First-principles data

monoclinic K2PtBr6 in P21/c; HSE; theoretical band gap E_g 2.35 eV
trigonal SrEuGa4H4 in P-3m1; r²SCAN; bulk modulus B_0 52 GPa
triclinic Sc2Hf5O13 in P1; HSE; theoretical smallest direct gap 6.16 eV
Li2Mn3F12 in C2; GGA-PBE; net magnetization 0.65 μ_B/atom
hexagonal Ta5Si3 in P63/mcm; r²SCAN; volume 15.9 Å³/atom; vs experiment: Ta5Si3 (I4/mcm): volume = 15.76 Å³/atom (diffraction)
tetragonal HfPt4 in P4/mmm; r²SCAN; formation energy from the elements -0.92 eV/atom
Cs2FeBO4 in F-43m; r2SCAN+U; formation energy from the elements -1.99 eV/atom
tetragonal Sr2PtH2 in I4/mmm; r2SCAN+rVV10; formation energy from the elements -0.65 eV/atom
trigonal CuRhSe2 in P3m1; r²SCAN; bulk modulus B_0 101 GPa
rhombohedral AlV3O6 in R3; r2SCAN+rVV10; volumetric mass density 4.79 g/cm3; energy relative to the most stable decomposition products 33 meV atom⁻¹; cohesive energy 6.40 eV/atom
monoclinic ZnTaO3F in Pc; r2SCAN+rVV10; theoretical band gap E_g 4.29 eV
monoclinic SrLaTcN4 in P21/c; the RPA on the volume (on PBEsol's orbitals); equilibrium volume V_0 within the random phase approximation (RPA) 15.74 Å³/atom
Rb2AlF5 in P4/mmm; r²SCAN; volumetric mass density 3.37 g/cm3; energy relative to the most stable decomposition products -13 meV atom⁻¹; cohesive energy 4.70 eV/atom
AlTaO4 in Pbcn; r²SCAN; volume 10.0 Å³/atom; vs experiment: volume = 10.06 Å³/atom (diffraction)
rhombohedral Na4Ti3O6 in R-3m; r²SCAN (remark: the magnetic order is undecided); largest site-resolved magnetic moment 0.68 Bohr magnetons; saturation magnetic polarisation J_s 0.07 T; magnitude of the spin polarization at the Fermi level 30 %; E(lowest non-FM order) − E(FM) -1 meV per magnetic atom
monoclinic CoFeO2(OH)2 in P21/c; r2SCAN+U; net magnetization 0.00 μ_B/atom
cubic Ti3Mn3H in Fd-3m, double counting: fixed, kelvin: 600; PBEsol+DMFT at 600 K with a fixed double counting; magnetic-ion share of the DMFT DOS at the gap edge where that share is smaller (0 if gapless or if a wide band sets the gap) 0.0 %
double perovskite Ca2CrSbO6; r2SCAN+U; spin polarisation of the current along its most favourable direction 0.0 %; maximum altermagnetic spin splitting 0.00 eV; mean altermagnetic band splitting 0.000 eV; altermagnetic (AM) stabilisation energy ΔE = min(E_non-AM) − min(E_AM) -4.1 meV per magnetic atom
triclinic Li2FeF4 in P-1; r²SCAN; volume 10.0 Å³/atom
tetragonal YSeF in P42/mmc; r²SCAN; net magnetization 0.00 μ_B/atom
hexagonal Cr3OsH2 in P-6m2; GGA-PBE; theoretical band gap E_g 0.00 eV
CoCrF6 in R-3; GGA-PBE; volume 12.5 Å³/atom
monoclinic FrAu3S2 in C2; HSEsol; volume 36.7 Å³/atom
tetragonal LiCN in P4/nmm; rev-vdW-DF2; volumetric mass density 1.41 g/cm3; energy relative to the most stable decomposition products 439 meV atom⁻¹; vs experiment: LiCN (orthorhombic, Pnma): density = 1.025 g/cm³
Ca6Sb3As in R-3c; r2SCAN+rVV10; formation energy from the elements -1.21 eV/atom
CsMnCl4 in P4/mbm; r2SCAN+U+rVV10; volume 30.0 Å³/atom
orthorhombic CoFe3Al2O8 in Imm2; r2SCAN+U; theoretical smallest direct gap 2.02 eV
tetragonal SrRhAl4Si2 in P4/mmm, NM calculation; r²SCAN; volumetric mass density 4.01 g/cm3; cohesive energy 4.45 eV/atom; electronic density of states at the Fermi level N(E_F) 0.20 per eV per atom
tetragonal CaTiO3 in I4/mcm; HSE; theoretical band gap E_g 3.84 eV; vs experiment: CaTiO3 (perovskite, Pnma): band gap = 3.56 eV
Al2SnSe4 in Cccm; r2SCAN+rVV10; volume 25.4 Å³/atom
triclinic MnSO3F2 in P-1; r2SCAN+U; largest site-resolved magnetic moment 4.15 Bohr magnetons; saturation magnetic polarisation J_s 0.00 T; E(lowest non-FM order) − E(FM) -2 meV per magnetic atom
tetragonal Sr2ReTcO6 in I4/m, transition: Curie; r2SCAN linear response; θ_CW (linear response) -1058 K; width of the magnon spectrum calculated by linear response 310 meV